Calculated properties

Experimentally, unstrained NbC (Fm-3m) has a Poisson's ratio of 0.22 (298 K). Experimentally, unstrained NbC (NaCl type, Fm-3m) has a Debye temperature of 740 K (from elastic constants). Experimentally, unstrained NbC (rock salt, Fm-3m) has a C44 of 150 GPa (single crystal). According to DFT-PBE, rock-salt NbC (space group Fm-3m) (on the lattice of NbN) has a single-crystal elastic constant C44 of 176.6 GPa, a Poisson's ratio (Hill) of 0.240, an isotropic aggregate VP of 9.044 km/s, a polycrystalline transverse sound velocity of 5.289 km/s and a θD from elastic constants of 790.2 K.

At the DFT-PBE level, orthorhombic ordered CdSe0.5S0.25Te0.25 (space group Pmm2, no. 25) (under uniaxial strain of +3% in the [100] direction) shows an average electron effective mass of 0.06 m₀.

As measured, ZnS (phase not stated) has a formation enthalpy of -205.6 kJ/mol, or -1.065 eV/atom (298 K). At the PET-OMAD-S (machine-learned potential) level, 15R-ZnS (space group R3m) shows a formation energy of -0.83 eV per atom.

At the r2SCAN+rVV10 level, orthorhombic MnFeCoNi (space group Pmm2, no. 25) shows a density of states N(E) averaged over approximately EF ± 0.2 eV of 0.730 states/eV per atom, a mean carrier speed at the Fermi energy of 3.330 10⁵ m/s, a DOS spin polarization near EF of -49.34 % and a maximum atom-resolved spin moment of 3.256 μB.

At the DFT-PBEsol level, trigonal GaBAsSb (space group P3m1, no. 156) (remark: without LO-TO splitting) shows a highest Γ-point phonon frequency of 711 cm-1.

At the PBE+U level, orthorhombic Gd2VC4 (space group Ibam, no. 72) shows a formation energy of -0.18 eV per atom.

At the DFT-PBEsol level, hexagonal HfCo6Ge6 (space group P6/mmm, no. 191) ((0001) in-plane biaxial strain of +1.2%) shows a density of states N(E) averaged over approximately EF ± 0.4 eV of 0.716 states/eV per atom, a strain energy per atom of 3.927 meV/atom and an average in-plane stress (tensile positive) of 4.119 GPa.

At the MACE-MPA-0 (machine-learned potential) level, GeSi7C7Sn (space group P3m1) (-1% uniaxial strain along [0001]) shows a strain energy per atom of 0.906 meV/atom and a uniaxial stress (tension positive) of -2.469 GPa.

Experiment gives Ag3Sb (Pmm2) a formation enthalpy of 0.841 kJ/mol (298.15 K, solid-state galvanic cell). According to DFT-r2SCAN, dyscrasite (Ag3Sb) (space group Pmm2, no. 25) (remark: doubtful: it includes the strain energy of another functional's geometry) has a formation energy of 0.12 eV per atom.

At the GW (G₀W₀@PBE) level, tetragonal ordered Hf0.5Zr0.5O2 (space group P-4m2, no. 115) shows a theoretical bandgap of 5.91 eV.

According to PBE+D3(BJ), hexagonal PbHgSeTe (space group P63mc, no. 186) ((0001) in-plane biaxial strain of +0.8%) has a theoretical direct band gap of 0.584 eV.

At the WC level, C54 TiSi2 (6 GPa) shows a density of states N(E) averaged over approximately EF ± 0.2 eV of 0.353 states/eV per atom.

At the DFT-PBEsol level, cubic KCdF3 (space group Pm-3m, no. 221) (at the lattice parameters of KZnF3) shows a G_VRH of 29.16 GPa, an E_Hill of 82.98 GPa, a single-crystal elastic constant C11 of 339.5 GPa, a single-crystal elastic constant C12 of 99.07 GPa and a single-crystal elastic constant C44 of 4.60 GPa.

According to WC, orthorhombic MnFe2Co (space group Pmmm, no. 47) has a theoretical bandgap of 0.00 eV.

At the DFT-r2SCAN level, orthorhombic CoPdNiSi6 (space group Imm2, no. 44) (under uniaxial strain of -0.8% in the [010] direction) shows a longest Ni bond length in the first coordination shell of 2.345 angstrom and a mean lateral strain ε_lat of 0.323 %.

At the DFT-r2SCAN level, a two-dimensional (2D) nanosheet of InS (ε_biax = -0.5% in plane) shows a hole effective mass (harmonic mean over directions) of 0.558 m₀.

According to AM05, MgMn (space group Pm-3m) (remark: not the ground state) has a density of states N(E) averaged over approximately EF ± 0.2 eV of 0.814 states/eV per atom, a mean carrier speed at the Fermi energy of 3.723 10⁵ m/s, a DOS spin polarization near EF of -42.54 % and a maximum atom-resolved spin moment of 3.360 μB.

When InP (F-43m) is measured, the shear modulus is 34.3 GPa (isotropic average of measured elastic constants) and the Young's modulus is 86 GPa. According to DFT-PBEsol, wurtzite InP (space group P63mc) has a G_VRH of 32.21 GPa, an E_Hill of 83.42 GPa, a single-crystal elastic constant C11 of 114.4 GPa, a single-crystal elastic constant C12 of 49.84 GPa and a single-crystal elastic constant C13 of 37.47 GPa.

At the PET-OMAD-S (machine-learned potential) level, rhombohedral ordered Sn0.5Ge0.5Te (space group R3m, no. 160) (remark: without LO-TO splitting) shows a highest Γ-point phonon frequency of 151 cm-1.

According to DFT-PBE, Sn3Si4Ge7 (space group R3m) (+1.6% biaxial strain in the (0001) plane) has a volume per atom of 25.9 A^3/atom.

When unstrained Ta2O5 (α (tetragonal)) is measured, the density is 8.37 g/cm³ (296 K). At the DFT-PBE level, Ta2O5 (space group Cm) (+1.5% uniaxial strain along [001]) shows a unit-cell parameter a of 12.76 angstrom, a lattice parameter b of 7.059 angstrom, a length of lattice vector c of 7.317 angstrom, a ρ of 7.900 g/cc, a mean NN distance of 1.953 angstrom and a minimum distance from Ta to its nearest neighbors of 1.872 angstrom.

According to PET-OMAD-S+D3(BJ) (machine-learned potential), α-quartz SiO2 (space group P3221, no. 154) ((0001) biaxial strain, ε∥ = +1%, ε⊥ = 0) has a strain energy per atom of 0.639 meV/atom and an average in-plane stress (tensile positive) of 0.814 GPa.

At the PET-OMat-S+D3(BJ) (machine-learned potential) level, monoclinic SnGeSiN4 (space group Pm, no. 6) (+1% [100] uniaxial strain, lateral dimensions fixed) shows a strain energy per atom of 0.670 meV/atom and a uniaxial stress (tension positive) of 1.665 GPa.

According to DFT-PBE, ScVCd (space group I4mm) (remark: doubtful: it includes the strain energy of another functional's geometry) has a formation energy of 0.16 eV per atom.